Calculations on the (0001) surface of Si3As2I3 [P312] with r2SCAN+rVV10 yield an E_vac − E_VBM (semilocal DFT) of 5.59 eV and a semi-local DFT electron affinity (EA) of 4.01 eV.

Calculations on ordered Hf₀.₅Ti₀.₅N [Pmmn] with DFT-r2SCAN yield a formation energy per atom of -1.90 eV/atom.

Calculations on HfSi2PoO8 [I-4] with DFT-r2SCAN yield a net magnetization of 0.00 μB per atom.

With our DFT code and PySCF (periodic CASCI), we obtain for Cr³⁺:Rb₂LiInF₆ an E(²E) of 1.943 eV, an E_Stokes(⁴T_2) of 0.473 eV and an emission energy of 1.340 eV.

With r2SCAN+rVV10, we obtain for the K₂CoIrS₄ (1 1 1) surface [P2/m] (spin polarization neglected) an ionization potential of 3.75 eV.

Calculations on WMo₂Fe₂P₅ [P6̄m2] with DFT-r2SCAN yield an atomic volume of 13.6 Å³/atom.

Calculations on LaPdGe [P63/mmc] with DFT-r2SCAN yield a net magnetization of 0.00 μB per atom.

Calculations on AcCBr [C2/m] with optB86b-vdW yield an exfoliation energy of 15.1 meV/Å^2.

With DFT-PBE, we obtain for LaIrSn [P6̄2m] a net magnetization of 0.00 μB per atom.

In experiments on Tl2Sn2S5 (C2/c), the density is 5.73 g/cm³ (X-ray density, X-ray diffraction). With r2SCAN+rVV10, we obtain for Tl₂Sn₂S₅ [C2/c] a density ρ of 5.73 g/cm³, an energy relative to competing phases of 10 meV atom⁻¹ and an E_coh of 3.51 eV/atom.

With VASP (PBEsol), we obtain for Al Σ11(113) with Ca and Pt a GB energy of -0.094 J/m2, an ideal work of separation of 1.69 J/m2 and a mean solute segregation energy of -0.312 eV per solute.

With PBEsol rigid separation, we obtain for the HfN electrode on a bilayer dielectric of 1.8-nm-thick HfO₂ and 0.7-nm-thick SiO₂ with 1 nitrogen atom(s) in the oxygen plane an ideal work of separation of 5.43 J/m2.

As measured, HgF2 (Fm-3m) has a cohesive energy of 2.25 eV per atom (heats of formation). Calculations on cubic mercury difluoride with DFT-r2SCAN yield a density ρ of 9.28 g/cm³, an energy relative to competing phases of -220 meV atom⁻¹ and an E_coh of 2.35 eV/atom.

Experiment gives Ta2C (P-3m1) a density of 15.1 g/cm³ (298 K). Experiment gives Ta2C (hexagonal) a cohesive energy of 8.58 eV per atom (atomization energy from thermochemical data at 298 K). With DFT-PBE, we obtain for α-Ta2C [P-3m1] a density ρ of 14.83 g/cm³, an energy relative to competing phases of -112 meV atom⁻¹, an E_coh of 8.66 eV/atom and a density of states at the Fermi level of 0.22 per eV per atom.

With r2SCAN+rVV10, we obtain for Li₂ThTe₃ [C2/m] a formation energy per atom of -1.29 eV/atom.

When BaCO3 (Pnma) is measured, the volume is 15.22 Å³/atom (diffraction). Calculations on witherite (barium carbonate) [Pnma] with DFT-r2SCAN yield an atomic volume of 15.3 Å³/atom.

With DFT-r2SCAN, we obtain for Li₂MgCl₄ [Fd3̄m] a computed minimum direct band gap of 6.20 eV.

Calculations on the (021) surface of CaBi2 [Cmcm] with DFT-PBE yield a workfunction of 4.01 eV.

Calculations on the (100) surface of Ac3In [Pm-3m] with r2SCAN+rVV10 yield a surface energy σ of 0.77 J/m2.

With DFT-r2SCAN, we obtain for the B2 osmium monosilicide (2 1 1) surface a surface energy σ of 2.20 J/m2.

Calculations on Si: the Si(001) surface with 1 B and 2 Si added, structure a91b6a with our DFT code (PBEsol) yield an energy change from the start of -0.13 eV.

With DD-r2SCANH, we obtain for scandium orthoaluminate [P6₃/mmc] an energy by which the lowest direct gap exceeds the band gap with the DD-r2SCANH functional of 0.40 eV.

With DFT-HSE06, we obtain for K₂TiTeO₆ [R3] a computed band gap of 4.13 eV.

With DFT-r2SCAN, we obtain for LiErO2 [P21/c] a density ρ of 6.87 g/cm³ and an energy relative to competing phases of 13 meV atom⁻¹.